DFT results

We ran HSE06 on a neutral Si vacancy (next to 4 Ir) in Ir3Si7 [Im-3m] (40-atom host supercell, Ir-rich regime) (remark: doubtful: it includes the strain energy of another functional's geometry) and found that its formation enthalpy is 0.81 eV.
When the (11-20) surface of Sc4Ru2PdGa [R-3m] (film thickness 9.1 Å) is calculated with WC, the work function is 3.30 eV.
We ran PBEsol on the (001) surface of HfFeGe [P4/nmm] (18.7 Å film) and found that its near-Fermi-level density of states (DOS, window half-width ≈ 0.2 eV) is 0.494 states/eV per atom.
We ran r2SCAN on Sb incorporated on the Ge sublattice (site 2 of 4) in SnSi2Ge3 [P-4m2] (on 1 of 12 sublattice sites) and found that its cell parameter a is 4.089 angstrom, its lattice parameter c is 17.34 angstrom, its average of the 4 shortest interatomic distances from the doping site is 2.616 angstrom and its relative change in volume per atom is 2.404 %.
We ran PBEsol on the (10-11) surface of Mn3Ge2 [R-3m] (film thickness 8.4 Å) (remark: doubtful) and found that its work function is 4.69 eV.
When the (110) surface of Y4AuAl3 [P4/mmm] (film thickness 12.6 Å) is calculated with HSE06 (remark: doubtful: it includes the strain energy of another functional's geometry), the specific surface energy is 1.12 J m⁻².
When the (110) surface of KLiMgO2 [C2/m] (film thickness 9.5 Å) is calculated with HISS, the electron affinity (EA) is 1.08 eV.
We ran r2SCAN on ordered CoSe1.75S0.25 [R3] and found that its enthalpy of formation is -0.27 eV/atom.
We ran r2SCAN on Co3Ni2Cu2 [R3m] and found that its enthalpy of formation is 0.04 eV/atom.
We ran PBEsol on P substituting for O (site 1 of 3) in BaTiV2O8 [C2/m] (1 in 32) (remark: doubtful: the moment doesn't fit the electron count, so bands are partly filled on this k-mesh) and found that its net spin magnetization integrated over the cell is 0.778 μB and its maximum site-projected spin moment is 0.131 μB.
When Hf5VRu4 [P4/mmm] is calculated with PBEsol (remark: not the ground state; doubtful), the V/N is 16.6 A^3/atom.
We ran r2SCAN on B incorporated on the N sublattice in Zr2InN [P6_3/mmc] (on 1 of 8 sublattice sites) and found that its ΔE_sub is 1.94 eV.
We ran r2SCAN on As incorporated on the Ge sublattice in HfPdGe [P6_3mc] (on 1 of 12 sublattice sites) and found that its cell parameter a is 4.278 angstrom, its lattice parameter c is 6.596 angstrom, its average of the 10 shortest interatomic distances from the doping site is 2.828 angstrom and its relative change in volume per atom is -0.105 %.
When BaAlSnH [P3m1] is calculated with r2SCAN, the enthalpy of formation is -0.62 eV/atom.
We ran r2SCAN+rVV10 on Mg5ZrTa3 [Imm2] (remark: doubtful: it includes the strain energy of another functional's geometry) and found that its enthalpy of formation is 0.14 eV/atom.
We ran LDA on the (100) surface of Al5NP3As [Imm2] (film thickness 5.6 Å) and found that its calculated energy gap is 0.00 eV.
When the (11-20) surface of FrLuSe2 [R-3m] (film thickness 4.1 Å) is calculated with PBEsol, the VBM depth below vacuum is 4.91 eV.
We ran r2SCAN on BaCoSe2O8 [C2/m] and found that its magnetization M is 0.25 μ_B/atom.
When a neutral Pd-on-Co antisite in CoPdNi5 [I4mm] (35-atom cell) is calculated with PBEsol, the average outward displacement of the defect's nearest neighbors is 0.061 angstrom and the greatest distance moved by any host atom is 0.063 angstrom.
We ran PBEsol on L10 CoNi [P4/mmm] and found that its near-Fermi-level density of states (DOS, window half-width ≈ 0.4 eV) is 1.168 states/eV per atom, its spin polarization near EF is -69.79 % and its maximum site-projected spin moment is 1.680 μB. Measurements on CoNi (alloy, Fm-3m) find an ordered moment of 1.8 μB (for Co, neutron diffuse scattering).
We ran PBEsol on a neutral Ga vacancy in Ti2MnRh2CuGa2 [P-4m2] (32-atom simulation cell) and found that its near-Fermi-level density of states (DOS, window half-width ≈ 0.4 eV) is 0.559 states/eV per atom.
We ran r2SCAN on the (100) surface of TaNb2Mo5 [I4/mmm] (film thickness 6.7 Å) and found that its work function is 4.66 eV.
When a sheet of MgGa2Te4 [R-3m] (2 layers) is calculated with r2SCAN+rVV10, the VBM depth below vacuum is 4.69 eV.
We ran r2SCAN+SOC on the (110) surface of ordered Hf0.5Ti1.5CN [P4mm] (film thickness 10.9 Å) and found that its work function is 3.23 eV.
We ran HSE06 on the (10-11) surface of Li2SrAg2P2 [R-3m] (3.7 Å film) and found that its electron affinity (EA) is 2.64 eV.
We ran r2SCAN on the (10-11) surface of Co [P6/mmm] (9.8 Å film) and found that its magnetization M is 1.83 μ_B/atom.
When the (001) surface of Fe2IrRh6 [C2/m] (film thickness 19.3 Å) is calculated with LDA, the magnetization M is 0.65 μ_B/atom.
We ran HISS on the (010) surface of Ba3Ag4Sn2 [C2/m] (film thickness 7.2 Å) and found that its near-Fermi-level density of states (DOS, window half-width ≈ 0.2 eV) is 0.489 states/eV per atom.
When the (11-20) surface of MnFe3Ni [R3m] (film thickness 6.1 Å) is calculated with HSE12s (remark: doubtful: the run may have ended in a false, metastable or unconverged electronic or spin state), the near-Fermi-level density of states (DOS, window half-width ≈ 0.2 eV) is 0.259 states/eV per atom and the spin polarization near EF is -0.21 %.
When Cd incorporated on the Al sublattice in Ta2AlC MAX phase [P6_3/mmc] (on 1 of 8 sublattice sites) is calculated with HSE06, the near-Fermi-level density of states (DOS, window half-width ≈ 0.4 eV) is 0.264 states/eV per atom.
We ran rMS-RPBEl on La incorporated on the Sr sublattice (12-fold site) in Sr3In11 [C2/m] (on 1 of 6 sublattice sites) and found that its near-Fermi-level density of states (DOS, window half-width ≈ 0.4 eV) is 0.368 states/eV per atom.
We ran BEEF-vdW on neutral B at an interstitial site in MgPtPd4 [Cmmm] (36-site supercell, all Δμ = 0 relative to the elemental phases) (remark: doubtful: it includes the strain energy of another functional's geometry) and found that its formation enthalpy is -0.43 eV.